r²SCAN+D3(BJ) run on zinc blende gallium monophosphide (F-43m, cubic) (remark: without LO-TO splitting) finished: highest optical phonon frequency at Γ = 374 cm^-1; vs experiment: highest zone-centre phonon 367.3 cm⁻¹ (zinc blende, 300 K, Raman scattering)
r²SCAN run on hexagonal close-packed nickel (remark: without LO-TO splitting) finished: highest optical phonon frequency at Γ = 290 cm^-1
AM05 run on rutile SnO2 (P42/mnm), +3.6% shear strain between [100] and [001] (remark: without LO-TO splitting) finished: highest optical phonon frequency at Γ = 717 cm^-1; vs experiment: unstrained SnO2 (rutile, P42/mnm): highest zone-centre phonon 776 cm⁻¹ (B2g Raman)
GGA-PBEsol run on CoRu (P4/mmm, tetragonal) (remark: without LO-TO splitting) finished: highest optical phonon frequency at Γ = 216 cm^-1